Hg₂SiS₄ (I4̄2m) was studied in MACE-MPA-0 (machine-learned potential), where its cell volume per atom equals 25.4 Å³/atom.
In the lab, MoCuO4 (P-1) shows a volume of 12.68 Å³/atom (diffraction). MoCuO4 (Cmmm) was studied in LDA (remark: doubtful), where its cell volume per atom equals 10.4 Å³/atom.
Within GGA-PBEsol, IrCuCdGa (I-4m2) is found to have a cell volume per atom of 14.7 Å³/atom.
Within BEEF-vdW, NaHSe (P4/nmm) (remark: doubtful: it relaxed to a cell whose proportions differ from the given one's by over 8%) is found to have a cell volume per atom of 25.6 Å³/atom.